We ran GGA-PBEsol on ScHfN2 in R-3m and found that its E<sub>f</sub> is -2.06 eV/atom.
When Ti<sub>2</sub>Si<sub>2</sub>O<sub>7</sub> in C2/m is calculated with r²SCAN+rVV10, the E<sub>f</sub> is -3.10 eV/atom.
When AgSbSeO2F6 in P21/c is calculated with r²SCAN, the E<sub>f</sub> is -1.78 eV/atom.
When BaCr2O4 in Pmmn is calculated with r²SCAN, the E<sub>f</sub> is -2.63 eV/atom.
We ran r²SCAN on LiGdCu2Sb2 in P-3m1 and found that its E<sub>f</sub> is -0.62 eV/atom.
When La<sub>3</sub>Pt<sub>4</sub>Zn<sub>7</sub> in C2/m is calculated with r²SCAN, the E<sub>f</sub> is -0.78 eV/atom.
When Pt39Ag26F in R3 (no spin) is calculated with r²SCAN, the E<sub>f</sub> is -0.03 eV/atom.
We ran r²SCAN on SrMg<sub>6</sub>Ga<sub>2</sub> in C2/m and found that its E<sub>f</sub> is -0.14 eV/atom.
We ran r²SCAN on SrAl<sub>2</sub>Te<sub>4</sub> in I422 and found that its E<sub>f</sub> is -1.00 eV/atom.
We ran HSE on CuPtSbS<sub>3</sub> in P2<sub>1</sub>2<sub>1</sub>2<sub>1</sub> and found that its E<sub>f</sub> is -0.44 eV/atom.
When Rb<sub>3</sub>Au<sub>3</sub>As<sub>2</sub> in R-3m is calculated with r²SCAN, the E<sub>f</sub> is -0.58 eV/atom.
We ran r²SCAN on BiPd6Tm in P4/mmm (nonmagnetic calculation) and found that its E<sub>f</sub> is -0.58 eV/atom.
We ran r²SCANh on La<sub>20</sub>Ag<sub>3</sub>AuS<sub>32</sub> in I-4 and found that its E<sub>f</sub> is -2.28 eV/atom.
We ran r²SCAN on Zn<sub>2</sub>VN<sub>3</sub> in Cmc2<sub>1</sub> and found that its E<sub>f</sub> is -0.59 eV/atom.
We ran r²SCAN on Fe<sub>14</sub>InGe in P4/mmm and found that its E<sub>f</sub> is 0.09 eV/atom.
Experiment gives ZnSO4 (Pnma) a formation enthalpy of -983 kJ/mol (powder, standard thermochemical table). We ran HSE on ZnSO<sub>4</sub> in F-43m and found that its E<sub>f</sub> is -1.47 eV/atom.
We ran r²SCAN on BaMn<sub>2</sub>As<sub>2</sub> in I4/mmm and found that its E<sub>f</sub> is -0.99 eV/atom.
When TlNdSe<sub>2</sub> in R-3m is calculated with HSE, the E<sub>f</sub> is -1.56 eV/atom.
When Ti<sub>7</sub>ReCo<sub>16</sub>Ge<sub>8</sub> in Fm-3m is calculated with r²SCAN, the E<sub>f</sub> is -0.42 eV/atom.
When Al2SiO4(OH)2 in Pna21 is calculated with r²SCAN, the E<sub>f</sub> is -2.62 eV/atom.
When Hf4NbN5 in I4/m is calculated with r²SCAN, the E<sub>f</sub> is -1.78 eV/atom.
When Zr3ZnN in Cmcm is calculated with r²SCAN+rVV10, the E<sub>f</sub> is -1.04 eV/atom.
We ran r²SCAN on GdZn2 in Imma and found that its E<sub>f</sub> is -0.41 eV/atom.
We ran r²SCAN on BaNd2S4 in Pnma and found that its E<sub>f</sub> is -2.44 eV/atom.